Computed values

[HSE06] ordered Zr₀.₅Ti₀.₅O₂, thin film exposing the (110) face, ~7 Å slab cut parallel to the {100} planes of the tetragonal parent structure: calculated VBM–CBM gap = 4.27 eV
[PBEsol+D3] AgInSe2 (Pna21), (010) surface, 8.5 Å film: conduction band minimum below the vacuum level = 4.54 eV
[HSE06] MgVO₃ (Cmcm, #63), (110) facet, thickness t = 4.7 Å: mean nearest-neighbour distance = 1.729 Å, separation of the film's two opposite outermost atomic planes = 3.314 Å, minimum nearest-neighbour distance = 1.668 Å
[r2SCAN+rVV10] Mn₂CuAs₂O₈ (P-1, #2), (001) facet, thickness t = 12.3 Å: conduction band minimum below the vacuum level = 5.70 eV
[SevenNet-0 (machine-learned potential)] PbS (lead(II) sulfide) (P2₁/m, #11), Au-for-Pb substitution (Au_Pb) (6-fold site), 1 out of 16: substitution energy = 1.06 eV
[r2SCAN] SrNi₂As₂O₈ (R-3, #148), Cl-for-O substitution (Cl_O) (4-fold site), 1 out of 32: total spin moment ms of the cell = 15 Bohr magnetons, highest spin moment of any atom = 1.691 Bohr magnetons
[PBEsol] NaZnSb (P4/nmm), under -1.5% of biaxial strain in the (001) plane: DOS within ~0.4 eV of EF = 0.116 states/eV per atom
[MACE-MPA-0 (machine-learned potential)] half-Heusler TiIrAs (F-43m, #216): formation energy from the elements = -0.73 eV atom⁻¹
[PET-OMAD-S (machine-learned potential)] Cu2ZnSiTe2Se2 (P1): transverse acoustic velocity vT in polycrystalline form = 2.162 km s⁻¹, θD from elastic constants = 252.2 K
[PBEsol] LiLuF₄ (LLF) (I4₁/a, #88), (001) facet, thickness t = 10.5 Å: surface energy σ = 0.70 J/m^2
[r2SCAN+D3(BJ)] Bi₄Sb₂S₂Te₇ (P1, #1), Cd-for-Bi substitution (Cd_Bi) (site 3 of 4), 1 out of 8 (remark: doubtful: it includes the strain energy of another functional's geometry): substitution energy = 0.04 eV
[PBEsol] LaLuSc2O6 (Imm2), Y substituting for Sc, 1 in 6: substitution energy = 0.68 eV
[HSE06+D3(BJ)] GaS (gallium(II) sulfide) (R-3m, #166), Co-for-Ga substitution (Co_Ga), 1 out of 14 (remark: doubtful): calculated width of the largest electronic gap close to EF = 0.833 eV [observed: GaS (3-layer polytype, R-3m): band gap 2.55 eV (film, room-temperature photoluminescence)]
[r2SCAN] Ca2Pd3AuSi4 (P-4m2), neutral Pd vacancy (site 1 of 3), 40-atom cell: mean outward NN displacement Δr around the defect = -0.045 Å, maximum displacement of a host atom from its unrelaxed position = 0.059 Å
[PBEsol+D3(BJ)] GeSbSe (C2/m, #12), two-dimensional crystal, thickness of 2 layers: ionization potential = 4.54 eV
[LDA] SrRh₂Sn₂ (I4/mmm, #139), (101) facet, thickness t = 12.3 Å (remark: doubtful: it includes the strain energy of another functional's geometry): surface energy σ = 1.47 J/m^2